Simulation summary

With GGA-PBE, we obtain for Sn2Ge5Si5 (space group P3m1) (+3% uniaxial strain along [11-20], other dimensions held) a computed E_gap of 0.0 eV.

With r²SCAN, we obtain for tetragonal GaInCu2Se4 (space group No. 82) an a-axis lattice constant of 5.702 Å, a lattice constant c of 11.40 Å, a theoretical density of 5.622 g cm⁻³ and a ⟨d_NN⟩ of 2.441 Å.

Calculations on trigonal Al2In (space group No. 164) with SevenNet-l3i5 (machine-learned potential) (remark: doubtful: it relaxed to a cell whose proportions differ from the given one's by over 8%) yield a stiffness matrix element C11 of 74.64 GPa, a stiffness matrix element C12 of 64.02 GPa, a stiffness matrix element C13 of 68.01 GPa, a stiffness matrix element C33 of 89.40 GPa and a stiffness matrix element C44 of 1.03 GPa.

Calculations on rhombohedral CdRb4AsP (space group No. 160) with GGA-PBEsol (remark: doubtful) yield a total (electronic + ionic) dielectric constant of 9.

With r²SCAN, we obtain for tetragonal FeMn2CSn (space group No. 123) a N(E) within ~0.2 eV of E_F of 0.517 states/eV per atom, a spin polarization near E_F of -3.50 % and a largest local spin magnetic moment μ_spin of 3.517 μB.

Calculations on tetragonal AgLaSb2 (space group No. 129) ((100)-plane biaxial strain: +1.2%) with DFT-LDA yield a computed E_gap of 0.0 eV. Measurements on unstrained AgLaSb2 (P4/nmm) find a band gap of 0 eV (a metal, no gap).

With r²SCAN, we obtain for K3ClI2 (space group P-3m1) (+2.4% biaxial strain in the (11-20) plane, other dimensions held) a ΔE vs. the undeformed cell of 4.281 meV atom⁻¹ and an average in-plane stress (tensile positive) of 0.679 GPa.

With GGA-PBEsol, we obtain for monoclinic TiNb2HfC4 (space group No. 12) ((100)-plane biaxial strain: -1%) a cell volume per atom of 11 Å3/atom.

With PET-OMat-S (machine-learned potential), we obtain for PbHfO2S (space group P4/mmm) a cell volume per atom of 18 Å3/atom.

With PET-OMat-S (machine-learned potential), we obtain for monoclinic MoTiZr2Si8 (space group No. 3) (uniaxially strained by +2% along [100]) a ΔE vs. the undeformed cell of 3.919 meV atom⁻¹ and a tension-positive uniaxial stress of 4.108 GPa.

With GGA-PBE, we obtain for tetragonal Sn2CaPbO6 (space group No. 123) (at p = 4 GPa) a cell volume per atom of 13 Å3/atom.

Calculations on Pd3Cu3Sb2 (space group Pmm2) (on the lattice of Ag3Cu3Sb2) with DFT-LDA yield a N(E) within ~0.2 eV of E_F of 0.437 states/eV per atom.

With GGA-PBE, we obtain for Ag2Co7Sn3 (space group P3m1) (remark: doubtful: it includes the strain energy of another functional's geometry) a formation energy from the elements of 0.2 eV atom⁻¹.

Calculations on tetragonal PbSrGe2O6 (space group No. 123) (uniaxial strain ∥ [001]: +2.25%, transverse dimensions constant) with r²SCAN yield a N(E) within ~0.2 eV of E_F of 0.005 states/eV per atom, a ΔE vs. the undeformed cell of 5.164 meV atom⁻¹ and a tension-positive uniaxial stress of 6.691 GPa.

Calculations on tetragonal NiMn3C (space group No. 123) with GGA-PBEsol (remark: doubtful) yield a formation energy from the elements of 0.0 eV atom⁻¹.

Calculations on trigonal AlScCu2O4 (space group No. 164) with GGA-PBE (remark: doubtful) yield a harmonic mean of the directional hole effective masses of 2.209 m_0.

Calculations on hexagonal Zn2Na (space group No. 191) with PW91 yield a computed E_gap of 0.0 eV.

With PBE+D3(BJ), we obtain for tetragonal AgCsO (space group No. 139) (at p = 4 GPa) a cell volume per atom of 24 Å3/atom. In the lab, AgCsO (I4/mmm) at ambient pressure shows a volume of 26.96 Å³/atom (diffraction).

With BLYP, we obtain for cubic Ti2MnO4 (space group No. 227) (uniaxially strained by +0.5% along [110]) a N(E) within ~0.4 eV of E_F of 0.556 states/eV per atom, a spin polarization near E_F of -39.15 % and a largest local spin magnetic moment μ_spin of 4.052 μB.

With PET-MAD-S 1.6 (machine-learned potential), we obtain for cristobalite-type AlPO4 (space group I-4) a B_0 of 29 GPa. Experimentally, AlPO4 (phase not stated) has a bulk modulus of 36 GPa.

With rev-vdW-DF2, we obtain for MnTiO2Br2 (space group Pmm2) (-1% biaxial strain in the (001) plane) an a-axis lattice constant of 3.408 Å, a lattice parameter b of 3.748 Å, a lattice constant c of 8.658 Å, a theoretical density of 4.423 g cm⁻³, a ⟨d_NN⟩ of 2.166 Å and a shortest bond length from O to its first coordination sphere of 1.902 Å.

Calculations on fcc nickel with DFT-LDA yield a magnetization M of 0.6 μB/atom. Measurements on it find a saturation moment per atom of 0.604 μB (extrapolated to 0 K).

With GGA-PBEsol, we obtain for alpha-V2O5 (space group Pmmn) (+1% biaxial strain in the (100) plane, other dimensions held) (remark: doubtful) a CBM effective mass of 2.71 m_0.

Calculations on Ir2PtNiSi4 (space group Pm) (+1.5% uniaxial strain along [001]) with SevenNet-0 (machine-learned potential) yield a cell volume per atom of 14 Å3/atom.

With SevenNet-l3i5 (machine-learned potential), we obtain for monoclinic Al5Cu2Ag2Rh (space group No. 8) a formation energy from the elements of -0.3 eV atom⁻¹.

With r²SCAN, we obtain for tetragonal Ca2SbTaO6 (space group No. 87) a computed direct band gap of 1.625 eV.

Calculations on orthorhombic TiZrN2Br2 (space group No. 25) with DFT-LDA yield a wavenumber of the lowest-lying optical phonon at the Brillouin zone centre (negative if imaginary) of 56.58 1/cm.

With r²SCAN, we obtain for monoclinic MoWNb2 (space group No. 10) ((100)-plane biaxial strain: -2.4%) a cell volume per atom of 16 Å3/atom.

With GGA-PBE, we obtain for AgAu3Cu2Sn2 (space group Pm) (+3% biaxial strain in the (001) plane) an a-axis lattice constant of 5.673 Å, a lattice parameter b of 4.381 Å, a lattice constant c of 6.276 Å, a theoretical density of 11.68 g cm⁻³, a ⟨d_NN⟩ of 2.731 Å and a shortest bond length from Ag to its first coordination sphere of 2.775 Å.

With MEAM (force field), we obtain for osbornite (titanium nitride) (uniaxially strained by +0.5% along [001]) a wavenumber of the lowest-lying optical phonon at the Brillouin zone centre (negative if imaginary) of 440.3 1/cm.

With r²SCAN, we obtain for trigonal In3P2As (space group No. 156) ((0001)-plane biaxial strain: -0.5%) a ΔE vs. the undeformed cell of 0.603 meV atom⁻¹ and an average in-plane stress (tensile positive) of -0.715 GPa.

Calculations on h-boron nitride with rev-vdW-DF2 yield an a-axis lattice constant of 2.513 Å, a lattice constant c of 6.569 Å, a theoretical density of 2.295 g cm⁻³, a ⟨d_NN⟩ of 1.451 Å and a min. NN distance for B of 1.451 Å. Measurements on BN (P63/mmc) find a = 2.504, c = 6.66 Å (h-BN, 298 K, X-ray structural analysis) and a density of 2.27 g/cm³ (hexagonal, ceramic, sintered).